First-principles data

Compound  Symmetry  Case  Functional  Result  measured
Pb3Ba  R-3m, #166  uniaxial [0001] strain of +1%  LDA  a 7.169 Å; lattice parameter c 25.44 Å; ρ 10.02 g/cm^3; average nearest-neighbour interatomic distance 3.336 Å; shortest Ba nearest-neighbour distance 3.568 Å; maximum first-shell Ba–neighbour separation r_max 3.630 Å  unstrained Pb3Ba (Mg3In type, R-3m): density = 9.62 g/cm³ (single crystal, X-ray density, single-crystal X-ray diffraction); unstrained Pb3Ba (hR9, R-3m): a = 7.287, c = 25.77 Å
Pt3ZrSe8  P2/m, #10  under 4 GPa  PBE+D3(BJ)  a 6.317 Å; b-axis length 3.713 Å; lattice parameter c 10.22 Å; ρ 9.066 g/cm^3; average nearest-neighbour interatomic distance 2.537 Å; shortest Pt nearest-neighbour distance 2.486 Å  -
2H-WSe2  P63/mmc  +0.8% uniaxial strain along [1-100]  PBE+D3(BJ)  a 3.296 Å; lattice parameter c 12.76 Å; ρ 9.502 g/cm^3; average nearest-neighbour interatomic distance 2.534 Å; shortest W nearest-neighbour distance 2.534 Å; maximum first-shell W–neighbour separation r_max 2.540 Å  unstrained WSe2 (2H hexagonal, P63/mmc): a = 3.282, c = 12.96 Å (quoted from earlier work); unstrained WSe2 (P63/mmc): density = 9.2 g/cm³
rutile-type vanadium(II) fluoride  -  +0.5% (001) biaxial strain  PBE  a 4.853 Å; lattice parameter c 3.273 Å; ρ 3.832 g/cm^3; average nearest-neighbour interatomic distance 2.100 Å; shortest F nearest-neighbour distance 2.100 Å; maximum first-shell F–neighbour separation r_max 2.110 Å  unstrained VF2 (P42/mnm): density = 3.96 g/cm³ (293 K); unstrained VF2 (rutile, P42/mnm): a = 4.8, c = 3.24 Å (X-ray diffraction)
B2 RuGa  Pm-3m  -  PBE  a 3.030 Å; ρ 10.20 g/cm^3; average nearest-neighbour interatomic distance 2.624 Å  a = 3.01 Å (CsCl type)
RuO2  P42/mnm  -2.4% biaxial strain in the (001) plane  PBEsol  a 4.361 Å; lattice parameter c 3.148 Å; ρ 7.380 g/cm^3; average nearest-neighbour interatomic distance 1.904 Å; shortest Ru nearest-neighbour distance 1.904 Å; maximum first-shell Ru–neighbour separation r_max 1.967 Å  unstrained RuO2 (P42/mnm): density = 7 g/cm³; unstrained RuO2 (tetragonal, P42/mnm): a = 4.51, c = 3.11 Å
Fe2MnSr2O6  C2/m, #12  -  PBE+U  a 9.725 Å; b-axis length 5.925 Å; lattice parameter c 6.201 Å; β (conventional cell) 118.9 °  -
GaScN2  P4/mmm, #123  uniaxial [110] strain of +0.8%  PBE  a 3.125 Å; lattice parameter c 4.433 Å; ρ 5.473 g/cm^3; average nearest-neighbour interatomic distance 2.199 Å; shortest Sc nearest-neighbour distance 2.199 Å; maximum first-shell Sc–neighbour separation r_max 2.221 Å  -
Ga5In3N8  P3m1, #156  -  PBE  a 3.351 Å; lattice parameter c 21.97 Å; ρ 6.258 g/cm^3; average nearest-neighbour interatomic distance 2.007 Å  -
Cd4Se2STe  Pmm2, #25  uniaxial [100] strain of -3%  r²SCAN  a 4.241 Å; b-axis length 8.753 Å; lattice parameter c 6.280 Å; ρ 5.466 g/cm^3; average nearest-neighbour interatomic distance 2.623 Å; shortest Se nearest-neighbour distance 2.653 Å  -
Mn2Co4GaSi  R-3m  -  PBEsol  a 3.955 Å; lattice parameter c 19.39 Å; ρ 8.411 g/cm^3; average nearest-neighbour interatomic distance 2.384 Å  -
Zn5NiO6  P3m1, #156  +1% (0001) biaxial strain  PBEsol  a 3.258 Å; lattice parameter c 15.41 Å; ρ 5.647 g/cm^3; average nearest-neighbour interatomic distance 1.967 Å; shortest Zn nearest-neighbour distance 1.973 Å; maximum first-shell Zn–neighbour separation r_max 2.000 Å  -
SnMn3C  Pm-3m, #221  -2.4% (111) biaxial strain  PBEsol  a 3.808 Å; ρ 8.902 g/cm^3; average nearest-neighbour interatomic distance 2.053 Å; shortest Mn nearest-neighbour distance 1.904 Å; maximum first-shell Mn–neighbour separation r_max 1.904 Å; ε_zz (z normal to the (111) plane) 2.042 %  unstrained SnMn3C (Pm-3m): a = 3.981 Å (295 K, X-ray powder diffraction)
SnGeTe2  R3m, #160  -2% (0001) biaxial strain  PBEsol  a 4.209 Å; lattice parameter c 43.94 Å; ρ 6.599 g/cm^3; average nearest-neighbour interatomic distance 2.930 Å; shortest Te nearest-neighbour distance 2.855 Å; maximum first-shell Te–neighbour separation r_max 3.247 Å  -
Ta2SnMgO8  Amm2, #38  -  PBE  a 6.360 Å; b-axis length 5.680 Å; lattice parameter c 9.383 Å; ρ 6.200 g/cm^3; average nearest-neighbour interatomic distance 1.931 Å; shortest Ta nearest-neighbour distance 1.838 Å  -
AgCsO  I4/mmm, #139  I4/mmm symmetry prior to optimization  PBEsol  a 10.13 Å; lattice parameter c 6.146 Å; ρ 5.406 g/cm^3; average nearest-neighbour interatomic distance 2.338 Å; minimum nearest-neighbour distance for Ag 2.035 Å  a = 10.243, c = 6.168 Å (diffraction); AgCsO (KAgO type, I-4): density = 5.1 g/cm³ (directly measured density)
NbInS4  P-6m2, #187  uniaxial [11-20] strain of +3%  PBE+D3(BJ)  a 3.396 Å; lattice parameter c 11.85 Å; ρ 4.621 g/cm^3; average nearest-neighbour interatomic distance 2.540 Å; shortest Nb nearest-neighbour distance 2.482 Å; maximum first-shell Nb–neighbour separation r_max 2.502 Å  -
CoNiAl2  Cmmm  +1% biaxial strain in the (001) plane  PBEsol  a 5.759 Å; b-axis length 11.59 Å; lattice parameter c 2.783 Å; ρ 6.135 g/cm^3; average nearest-neighbour interatomic distance 2.465 Å; shortest Al nearest-neighbour distance 2.459 Å  -
SnZnAu2Se4  C2, #5  -  PBEsol  a 8.374 Å; b-axis length 11.61 Å; lattice parameter c 5.922 Å; ρ 7.291 g/cm^3; average nearest-neighbour interatomic distance 2.502 Å  -
Ba2SrTi3O9  Pmm2  +2% uniaxial strain along [010]  PBE  a 3.950 Å; b-axis length 12.13 Å; lattice parameter c 4.085 Å; ρ 5.514 g/cm^3; average nearest-neighbour interatomic distance 2.083 Å; shortest Ba nearest-neighbour distance 2.787 Å  -
Hf2CSi  R-3m, #166  -1% (0001) biaxial strain  PBE  a 3.264 Å; lattice parameter c 20.11 Å; ρ 10.66 g/cm^3; average nearest-neighbour interatomic distance 2.407 Å; shortest Si nearest-neighbour distance 2.806 Å; maximum first-shell Si–neighbour separation r_max 2.806 Å  -
PbAuNd  P63mc, #186  -  PBEsol  a 4.792 Å; lattice parameter c 7.661 Å; ρ 11.96 g/cm^3; average nearest-neighbour interatomic distance 2.942 Å; minimum nearest-neighbour distance for Au 2.857 Å  -
SnGe3S2Se2  Pm, #6  -  rVV10  a 4.459 Å; b-axis length 3.921 Å; lattice parameter c 11.21 Å; ρ 4.733 g/cm^3; average nearest-neighbour interatomic distance 2.535 Å; β (conventional cell) 90.44 °  -
Li4In2GaBi  R-3m  -  PBEsol  a 4.724 Å; lattice parameter c 23.61 Å; ρ 5.854 g/cm^3; average nearest-neighbour interatomic distance 2.819 Å  -
GeSb2Se4  I-4m2, #119  under 3 GPa  PBEsol  a 5.570 Å; lattice parameter c 10.94 Å; ρ 6.185 g/cm^3; average nearest-neighbour interatomic distance 2.742 Å; shortest Ge nearest-neighbour distance 2.684 Å; maximum first-shell Ge–neighbour separation r_max 2.786 Å  -
BiAgNCl  R3m, #160  under 1.5 GPa  rev-vdW-DF2  a 3.610 Å; lattice parameter c 20.34 Å; ρ 7.952 g/cm^3; average nearest-neighbour interatomic distance 2.503 Å; shortest Cl nearest-neighbour distance 2.694 Å; maximum first-shell Cl–neighbour separation r_max 2.694 Å  -
ZnMg2O3  P-3m1, #164  uniaxial [0001] strain of -1.6%  r²SCAN  a 3.001 Å; lattice parameter c 7.189 Å; ρ 4.796 g/cm^3; average nearest-neighbour interatomic distance 2.098 Å; shortest O nearest-neighbour distance 2.089 Å; maximum first-shell O–neighbour separation r_max 2.127 Å  -
wurtz-stannite SnCdLi2S4  -  -  PBEsol  a 7.941 Å; b-axis length 6.935 Å; lattice parameter c 6.492 Å; ρ 3.467 g/cm^3; average nearest-neighbour interatomic distance 2.413 Å; shortest Li nearest-neighbour distance 2.391 Å  a = 7.955, b = 6.968, c = 6.489 Å (296 K, diffraction, on the paper's own axes)
Sn6Cu5Co  R-3, #148  +3% (0001) biaxial strain  PBE  a 7.336 Å; lattice parameter c 15.10 Å; ρ 7.707 g/cm^3; average nearest-neighbour interatomic distance 2.571 Å; shortest Cu nearest-neighbour distance 2.485 Å; maximum first-shell Cu–neighbour separation r_max 2.818 Å  -
Pb5S3Te2  R-3m, #166  -0.8% (0001) biaxial strain  PBEsol  a 4.290 Å; lattice parameter c 53.37 Å; ρ 8.126 g/cm^3; average nearest-neighbour interatomic distance 3.007 Å; shortest Te nearest-neighbour distance 3.182 Å; maximum first-shell Te–neighbour separation r_max 3.185 Å  -
Si4GeSn3  Cm, #8  -  r²SCAN  a 8.340 Å; b-axis length 8.275 Å; lattice parameter c 5.918 Å; ρ 4.400 g/cm^3; average nearest-neighbour interatomic distance 2.486 Å; β (conventional cell) 90.16 °  -
PbGeO2  Cm, #8  -  rev-vdW-DF2  a 4.975 Å; b-axis length 4.860 Å; lattice parameter c 11.63 Å; ρ 7.368 g/cm^3; average nearest-neighbour interatomic distance 1.999 Å; β (conventional cell) 91.27 °  -